Simulation summary

UBi2O6 (P-3m1), (11-20) surface, 3.9 Å film; HSE06; calculated minimum direct band gap 3.825 eV
ZnIn2S4 (P63mc); HSE06; calculated minimum direct band gap 1.041 eV [experimental value: band gap = 2.4 eV (hexagonal, powder, UV-vis diffuse reflectance)]
MgHg4Te5(010) (R3m), film 4.6 angstroms in thickness; r²SCAN; calculated minimum direct band gap 1.807 eV
SrZnAsF (P4/nmm); HSE06; calculated minimum direct band gap 1.536 eV
AgAsO3 (C2/m); HISS; calculated minimum direct band gap 2.688 eV
Al2BPAs2(11-20) (P3m1), film 7.5 angstroms in thickness; LDA; calculated minimum direct band gap 0.742 eV
AgAuCl4 (C2/c), freestanding sheet, 1L; HISS+SOC; calculated minimum direct band gap 3.095 eV
SbAsTe3 (Pnma); HSE06+D3; calculated minimum direct band gap 0.877 eV
Na2PtSe2(100) (Cmc2_1), film 3.7 angstroms in thickness; r2SCAN-L; calculated minimum direct band gap 1.184 eV
SiGe(110) (Fmmm), H-terminated 12.7 Å slab; HSEsol; calculated minimum direct band gap 1.537 eV
CaMgP(100) (I4/mmm), film 8.2 angstroms in thickness; TASK; calculated minimum direct band gap 0.807 eV
AlGeP(11-20) (P3m1), film 7.8 angstroms in thickness; HSE06; calculated minimum direct band gap 1.154 eV
BiIn2GaS6 (P2_1/m); HISS+SOC; calculated minimum direct band gap 2.669 eV
InAl3P4(010) (Cm), film 7.9 angstroms in thickness; HISS; calculated minimum direct band gap 2.930 eV
PbCdZn2Se4(100) (I-4), film 12.2 angstroms in thickness; HISS (remark: doubtful: the cells may differ in a second way, such as a distortion that only some of them made, so their differences needn't come from the stated change); calculated minimum direct band gap 1.814 eV
Ga3BNAs3(010) (Cm), film 9.1 angstroms in thickness; mBEEF; calculated minimum direct band gap 0.995 eV
BiSb2GaTe6 (Cm); rVV10; calculated minimum direct band gap 0.390 eV
Y2OBr2 (C2/m); HSE06+D3(BJ); calculated minimum direct band gap 0.499 eV
FrScSe2(11-20) (P6_3/mmc), film 8.0 angstroms in thickness; N12-SX; calculated minimum direct band gap 2.779 eV
KNaHg2Br6 (R-3), (11-20) surface, 14.2 Å film; EV93; calculated minimum direct band gap 2.783 eV
cotunnite HfO2(010), film 8.2 angstroms in thickness; HISS+SOC; calculated minimum direct band gap 6.468 eV [experimental value: bulk HfO2 (phase not stated): smallest direct gap = 5.9 eV]
GaAlCl4 (P21/c), (001) surface, 4.7 Å film; r²SCAN; calculated minimum direct band gap 4.946 eV
InSb2Se (P-1); HSE06; calculated minimum direct band gap 1.231 eV
LuMoO4Cl(010) (P-1), film 11.9 angstroms in thickness; HSE06; calculated minimum direct band gap 4.191 eV